DFT results

| crystal | symmetry | case | method | remark | result | experiment |
|---|---|---|---|---|---|---|
| Y$_2$MgZrO$_6$ | P2$_1$/c, No. 14 | - | r2SCANh, of the electrons alone, at long wavelengths | - | refraction index 1.983; optical anisotropy Δn 0.054 | - |
| Li$_{14}$MnO$_8$H | Cm, No. 8 | - | r2SCAN | - | mass per unit volume 2.08 g cm⁻³; energy relative to the most stable decomposition products 126 meV atom⁻¹; cohesive energy 3.87 eV atom⁻¹ | - |
| La$_2$Th$_3$CN$_4$ | R-3m, No. 166 | - | r2SCAN | - | magnetic moment per atom 0.00 Bohr magnetons per atom | - |
| ZnGeN$_2$ | P-62m, No. 189 | - | r2SCAN | - | V/N 13.7 Å³/atom | ZnGeN2 (Pna21): volume 11.40 Å³/atom (diffraction) |
| LaCu3Ti4O12 | Im-3 | - | r2SCAN+U | the magnetic order is undecided | magnetic moment per atom 0.10 Bohr magnetons per atom | - |
| Hf$_2$WO$_6$F$_2$ | Cmm2, No. 35 | H interstitial | r2SCAN, against HSE06's band edges | - | donor CTL below the CB minimum 1.27 eV; deepest defect level measured from the nearest band edge 1.27 eV; formation energy of interstitial H⁺ with the Fermi level at the valence band maximum (H$_2$ gas reference) -1.96 eV | - |
| Zn3MoN4 | Pmn21 | (010) surface | r2SCAN | - | ionization potential (IP) 5.54 eV | - |
| Bi$_3$SbSe$_6$ | P2$_1$/m, No. 11 | - | r2SCAN+rVV10 | - | V/N 29.2 Å³/atom | - |
| beta-As$_2$Te$_3$ | - | - | r2SCAN+rVV10 | - | V/N 28.3 Å³/atom | As2Te3 (C2/m): volume 28.47 Å³/atom (diffraction) |
| SrCaSiO4 | Pnma | - | an estimate of Ce³⁺'s light (PBEsol ΔSCF and a learned potential's force constants, scaled to measurement) | - | estimated Ce³⁺ 5d→4f emission energy 2.43 eV | - |
| Cu$_5$Sb$_4$Te$_5$ | R3m, No. 160 | - | r2SCAN | - | V/N 27.7 Å³/atom | - |
| pyrite-type RuTe$_2$ | - | start: HSE06 | G0W0 from HSE06 | - | minimum direct energy gap E$_g$ from HSE06-based G₀W₀ 0.62 eV; E$_g$^dir − E$_g$ (HSE06+G0W0) 0.09 eV | - |
| stibnite-type Bi$_2$S$_3$ | - | - | G0W0 from r2SCAN (with r2SCAN's spin-orbit coupling added) | - | calculated min. direct gap (G0W0, incl. SOC) 1.52 eV; calculated difference between the direct and fundamental band gaps (G0W0+SOC) 0.03 eV | - |
| Ga$_9$As$_8$N | P1, No. 1 | - | r2SCAN | - | E$_{form}$ -0.39 eV atom⁻¹ | - |
| AgHg$_2$AlTe$_4$ | I-42m, No. 121 | - | r2SCAN | - | magnetic moment per atom 0.00 Bohr magnetons per atom | - |
| La$_4$Mg$_3$MnBi$_4$ | P-42m, No. 111 | - | r2SCAN+rVV10 | - | modulus of rigidity 28 GPa; E 71 GPa | - |
| cubic CsPbCl$_3$ | - | - | r2SCAN | - | bulk modulus B$_0$ 25 GPa | bulk modulus 20.5 GPa (cubic perovskite, 323 K, adiabatic, from single-crystal constants, pulse ultrasonic elastic constants) |
| Ag$_2$CuAl$_2$V$_3$O$_{12}$ | C2/c, No. 15 | - | r2SCAN+rVV10 | - | mass per unit volume 4.84 g cm⁻³; energy relative to the most stable decomposition products 33 meV atom⁻¹; cohesive energy 5.60 eV atom⁻¹ | - |
| KSr$_2$Mg$_2$O$_2$F$_5$ | I4/mmm, No. 139 | - | r2SCAN+rVV10 | - | calculated band-gap energy 4.84 eV | - |
| YCoSi | Pnma, No. 62 | (101) face | RPBE | on (101), next to Co, Si and Y | RPBE energy barrier for N$_2$ dissociation from the molecularly adsorbed state 1.03 eV; RPBE transition-state energy for N$_2$ dissociation 0.00 eV; RPBE energy of N$_2$ fragments coadsorbed on neighboring sites -0.88 eV | - |
| AgNiO$_2$ | C2/m, No. 12 | - | r2SCAN | - | V/N 11.7 Å³/atom | AgNiO2 (R-3m): volume 11.45 Å³/atom (diffraction) |
| Mg$_4$Pd$_5$Sb$_4$ | P-43m, No. 215 | - | r2SCAN+rVV10 | - | V/N 19.5 Å³/atom | - |
| Be$_3$AlN$_3$ | P-31m, No. 162 | (0001) face | r2SCAN | - | surface energy per unit area 0.94 J/m2 | - |
| Co$_2$VN$_3$ | Imm2, No. 44 | (031) face | r2SCAN | on the Co2V side of (031), with the saddle 0.54 eV below the gas | ΔE‡_diss from H$_2$O(g) (r²SCAN) 0.00 eV | - |